CdP4 (P21/c) / HSEsol / calculated band gap Eg: 0.82 eV; vs measured: band gap 1.15 eV (monoclinic, polycrystal, thermal gap from electrical measurements, resistivity and Hall constant)
TiSnS2Se2 (C2/m), +3% uniaxial strain along [010], other dimensions held / DFT (LDA) / calculated band gap Eg: 0.00 eV
PbSb2O6-type calcium metaantimonate / DFT (PBE) / calculated band gap Eg: 2.15 eV; vs measured: band gap 3.6 eV (layered structure)
ordered Hf0.25Zr0.75O2 (Amm2), -1.5% biaxial strain parallel to (001) / HSE06@PBE / calculated band gap Eg: 6.24 eV
strontium bismuth oxide SrBi2O6 (P-31m) / SCAN / calculated band gap Eg: 1.71 eV; vs measured: optical gap 2.0 eV (diffuse reflectance)
C6 Si5 Sn1 (C2), at 5 GPa / HSE06@PBE / calculated band gap Eg: 2.29 eV
Sr2ScNbO6 (P4/mmm), on the lattice of Ca2ScNbO6 / revPBE / calculated band gap Eg: 0.82 eV
AgCrSe2 (R3m), spins alternating (10-10) planes / HSE03 / calculated band gap Eg: 0.73 eV; vs measured: AgCrSe2 (ordered layered phase, R3m): band gap 0.5 eV (single crystal, optical conductivity from reflectivity)
ScInAl2O6 (R3), +1% biaxial strain in the (11-20) plane / hybrid DFT (HSE06) (remark: doubtful: the step to a band edge, which was taken from another method's bands, may not hold here) / calculated band gap Eg: 5.19 eV
tantalum titanium silicide TaTiSi4 (Amm2) / DFT (r2SCAN) / calculated band gap Eg: 0.00 eV
ordered GaSe0.5S0.5 (P63mc), +2% axial strain along [1-100] at fixed cross-section / PBEsol+D3 / calculated band gap Eg: 0.96 eV
S1 Se3 Si1 Sn1 (P3m1) / PBE0@PBE / calculated band gap Eg: 1.68 eV